We ran PET-OMAD-S (machine-learned potential) on TaMoN2 (Pmma) and found that its volume is 10.1 Å³/atom. When BaTiV2O8 (P-3m1) is calculated with CHGNet 0.3.0 (machine-learned potential) (remark: without LO-TO splitting), the highest zone-center phonon frequency is 879 cm-1. We ran MS0 on iron digermanide (FeGe2) (P4/mmm) (opposite spins on successive (001) layers) and found that its volume is 14.6 Å³/atom. We ran hybrid DFT (HSE06) on Cs2TeO2F4 (I4/mmm) (2 GPa) (remark: doubtful: two programs disagree under PBEsol) and found that its lattice constant a is 6.100 Å, its mean distance to the nearest neighbour is 2.152 Å, its shortest distance from F to its first shell of neighbours is 1.936 Å, its longest distance from F to its first shell of neighbours is 1.936 Å and its change in volume is -9.791 %. We ran PBE0 on Y3GaSe4S2 (P1) (under biaxial strain of +3.6% in the (001) plane) and found that its theoretical smallest direct gap is 3.228 eV. When ordered Ti0.5Hf0.25Zr0.25Rh3 (I4/mmm) (using the Sc2HfZrRh12 cell parameters) is calculated with DFT (r2SCAN), the theoretical band gap is 0.00 eV. When V6CrGe (Pm-3) (under uniaxial strain of -2.4% in the [001] direction) is calculated with DFT (PBEsol), the volume is 12.6 Å³/atom. When YSc2In2N5 (Immm) is calculated with hybrid DFT (HSE06), the theoretical band gap is 2.17 eV. When V4TiC5 (R-3m) (6 GPa) is calculated with hybrid DFT (HSE06), the volume is 8.8 Å³/atom. When Rb3SbF6 (R3) (under biaxial strain of -1% in the (0001) plane) is calculated with DFT (r2SCAN), the theoretical smallest direct gap is 4.970 eV. When carbon dioxide-I is calculated with rVV10 (remark: doubtful), the hole mass (harmonic mean over directions) is 4.357 m_e. When Na2ZnBr4 (Cmmm) (+1% biaxial strain in the (001) plane) is calculated with GLLB-SC, the mean electron effective mass is 0.51 m_e. When PdNb2Se6 (C2/m) (+1.5% biaxial strain in the (100) plane, other dimensions held) is calculated with r2SCAN+D3(BJ), the mean distance to the nearest neighbour is 2.553 Å, the shortest distance from Nb to its first shell of neighbours is 2.584 Å and the longest distance from Nb to its first shell of neighbours is 2.650 Å. When orthorhombic perovskite cadmium metatitanate (Pnma) is calculated with DFT (r2SCAN), the volume is 11.1 Å³/atom. Experimentally, CdTiO3 (Pna21) has a volume of 11.03 Å³/atom (diffraction). We ran DFT (LDA) on Ta5Ru (Cmmm) (shear strain of +3% between the [010] and [100] directions) and found that its density of states within about 0.2 eV of the Fermi level is 0.738 states/eV per atom. We ran HISS+SOC on PdAu6Sn (I4/mmm) (using the PdAu6Ga cell parameters) and found that its theoretical band gap is 0.00 eV. We ran r2SCAN+D3(BJ) on C6Al2Cl10N2S4 (P-1) (under uniaxial strain of +2% in the [001] direction) and found that its theoretical smallest direct gap is 0.943 eV. We ran PET-OMat-S (machine-learned potential) on Ca2NbO3 (C2/m) and found that its volume is 12.7 Å³/atom. When Ca3HfTiO7 (I4mm) (at 16 GPa) is calculated with DFT (r2SCAN), the lattice constant a is 3.863 Å, the lattice constant c is 19.18 Å, the density is 5.321 g/cm³, the mean distance to the nearest neighbour is 2.021 Å, the shortest distance from Ca to its first shell of neighbours is 2.139 Å and the longest distance from Ca to its first shell of neighbours is 2.752 Å. We ran DFT (r2SCAN) on MgFePd6 (Cmcm) and found that its volume is 14.8 Å³/atom. We ran SevenNet-0 (machine-learned potential) on TaWS2Se2 (Pm) (remark: doubtful: it includes the strain energy of another functional's geometry) and found that its formation energy is -0.80 eV/atom. We ran DFT (PBEsol) on Pt4Ni5 (I4/mmm) (under biaxial strain of +1.6% in the (001) plane, other dimensions fixed) (remark: doubtful) and found that its energy relative to the unstrained cell is 9.828 meV/atom. When Ni5GeAs (P4/mmm) is calculated with PET-OMat-S (machine-learned potential), the elastic constant C44 is 98.36 GPa, the Poisson's ratio (Hill average) is 0.327, the longitudinal speed of sound in a polycrystal is 5.560 km/s, the transverse speed of sound in a polycrystal is 2.817 km/s and the elastic Debye temperature is 407.9 K. When Cd4ScAlO7 (P6_3/mmc) is calculated with DFT (r2SCAN), the hole mass (harmonic mean over directions) is 4.353 m_e. When WCo7 (Fm-3m) (under biaxial strain of -1% in the (001) plane) is calculated with DFT (r2SCAN), the volume is 11.1 Å³/atom. We ran PBEsol+DMFT on MgVCl6 (R-3) and found that its theoretical band gap is 0.00 eV. When Y6As2SbBi3 (C2/m) (at 2 GPa) is calculated with DFT (r2SCAN), the density of states within about 0.4 eV of the Fermi level is 0.128 states/eV per atom. We ran N12 on C16H10CdN4O2 (P-1) and found that its hole mass (harmonic mean over directions) is 2.773 m_e. We ran MACE-MPA-0 (machine-learned potential) on TiNb9 (P4/mmm) (remark: without LO-TO splitting) and found that its highest zone-center phonon frequency is 211 cm-1. We ran PET-OMat-S (machine-learned potential) on CoCu2Sn4 (C2/m) and found that its lowest optical phonon at the zone centre (negative if imaginary) is 76.29 cm⁻¹. When Ba2RuPdZn (Imm2) is calculated with DFT (PBEsol), the density of states within about 0.2 eV of the Fermi level is 0.498 states/eV per atom. When BaCdTiSe4 (P2_1/m) (under biaxial strain of +1% in the (100) plane) is calculated with DFT (PBEsol) (remark: doubtful), the mean electron effective mass is 1.44 m_e.